Simulation summary

Task: estimate the AM05 result for Ba2BiTaO6 [P4/mmm, tetragonal] (remark: doubtful: it includes the strain energy of another functional's geometry).
Answer: formation energy per atom -2.35 eV per atom

Q: What does LDA give for As2Sb2S3Te3 [C2/m] (remark: doubtful: it includes the strain energy of another functional's geometry)?
A: The formation energy per atom is -0.14 eV per atom.

Q: What does GGA-PBEsol give for Al5GaSb6 [P31m, trigonal] (remark: doubtful: it includes the strain energy of another functional's geometry)?
A: The formation energy per atom is -0.11 eV per atom.

Task: estimate the SCAN result for BaMgBiCl [P4/nmm] (remark: doubtful: it includes the strain energy of another functional's geometry).
Answer: formation energy per atom -1.24 eV per atom

Task: estimate the PET-OMAD-S (machine-learned potential) result for Sn2Si5Ge7 [Imm2, orthorhombic] (Imm2 order with 43% unlike pairs).
Answer: formation energy per atom 0.04 eV per atom

Task: estimate the GGA-PBEsol result for HfSi3O8 [Fmm2].
Answer: formation energy per atom -2.98 eV per atom

Q: What does PET-MAD-S 1.6 (machine-learned potential) give for HfTiN2 [P-6m2]?
A: The formation energy per atom is -1.89 eV per atom.

Task: estimate the GGA-PBE result for MgSiO3 [Cm, monoclinic].
Answer: formation energy per atom -2.49 eV per atom
Experiment gives MgSiO3 (phase not stated) a formation enthalpy of -369.89 kcal/mol (298.15 K).

Q: What does r²SCAN give for Hf2ZrO6 [Immm, orthorhombic] (remark: doubtful: it includes the strain energy of another functional's geometry)?
A: The formation energy per atom is -3.81 eV per atom.

Task: estimate the LDA result for MnFe2Co2Ni7 [Pmmm] (remark: doubtful: it includes the strain energy of another functional's geometry).
Answer: formation energy per atom 0.02 eV per atom

Q: What does PET-MAD-S 1.6+D3(BJ) (machine-learned potential) give for In3GaSe4 [Pm, monoclinic]?
A: The formation energy per atom is -0.66 eV per atom.

Q: What does r²SCAN give for PbCdSSe [P3m1, trigonal]?
A: The formation energy per atom is -0.62 eV per atom.

Task: estimate the MACE-MPA-0 (machine-learned potential) result for W3Pt [Pm-3m].
Answer: formation energy per atom -0.01 eV per atom

Task: estimate the GGA-PBE result for pyrite-type PtSb2.
Answer: formation energy per atom -0.47 eV per atom
Experimentally, it has a formation enthalpy of -161 kJ/mol, or -0.556 eV per atom (at 298 K, by direct synthesis calorimetry).

Q: What does GGA-PBEsol give for AlBi2FeO6 [C2/m, monoclinic]?
A: The formation energy per atom is -1.67 eV per atom.

Task: estimate the GGA-PBEsol result for Cs2Pb2Cl3Br3 [Pmmm, orthorhombic].
Answer: formation energy per atom -1.48 eV per atom